crystal & symmetry & case & method & calculated energy band gap [eV] & measured \\
\hline
BeCd$_{2}$Te$_{3}$ & P3m1 & - & DD-r2SCANH+SOC & 1.9 & - \\
Pb$_{3}$SnS$_{4}$ & R$\bar{3}$m & +1.2% equibiaxial strain in (0001) & HISS & 0.5 & - \\
Au2AsPO8 & C2 & +2.4% uniaxial strain along [010] & DFT-LDA & 1.8 & - \\
half-Heusler TiCoSb & F$\bar{4}$3m & -2% [110] uniaxial strain & r2SCAN meta-GGA & 1.1 & - \\
B$_{2}$NP & R3m & +1.5% biaxial (0001) strain at constant perpendicular cell length & HSE06 hybrid DFT & 1.2 & - \\
MnAu$_{5}$ & P$\bar{6}$2m & P = 9 GPa & HSE06 hybrid DFT & 0.0 & - \\
TiTa$_{3}$N$_{4}$ & P$\bar{6}$m2 & - & HSEsol & 0.0 & - \\
Rb$_{4}$SSe & R$\bar{3}$m & - & RS-DDH & 3.7 & - \\
rhombohedral perovskite LaAlO$_{3}$ & - & - & HSE06 hybrid DFT & 5.5 & band gap 5.6 eV (single crystal, optical measurement) \\
MgCd3SeTeS2 & Amm2, #38 & - & evGW@r2SCAN & 2.2 & - \\
MgAl$_{2}$Se$_{4}$ & I$\bar{4}$2m & - & DFT-LDA & 2.0 & - \\
TiZr$_{2}$N$_{3}$ & P6$_{3}$/mmc & - & DFT (PBEsol) & 0.0 & - \\
Al$_{3}$B$_{3}$P$_{4}$As$_{2}$ & P3m1 & - & HSE06 hybrid DFT & 1.0 & - \\
Ti$_{2}$SiGeO$_{8}$ & I$\bar{4}$m2 & - & HSE06 hybrid DFT & 4.4 & - \\
Ca$_{2}$HgO$_{3}$ & R$\bar{3}$m & - & HSE06 hybrid DFT & 3.5 & - \\
Cu$_{2}$HgSiSeTe$_{3}$ & Cm & - & BEEF-vdW & 0.0 & - \\